[HSE06] MgGeO₃ (C2/m, No. 12), indium substituting for germanium, 25% In doping: computed largest energy gap near the Fermi level = 2.968 eV, computed ε(lowest unoccupied) − ε(highest occupied) = 0.926 eV, total spin magnetic moment of the cell = 1 μ_B, largest local magnetic moment (spin contribution) = 0.673 μ_B; vs experiment: undoped MgGeO3 (Pbca): optical gap 5.68 eV (polycrystal, 295 K, diffuse reflectance)
[MEAM (force field)] (10-10) FePd surface (R-3m, No. 166), d_slab = 5.4 Å: E_surf = 1.96 J/m2
[MS2] CaLi2 (I41/amd): mean density of states in a window of roughly ±0.4 eV centred on E_F = 0.689 states/eV per atom
[GFN1-xTB (tight binding)] GeSi5 (C2/m): computed bandgap energy = 0.18 eV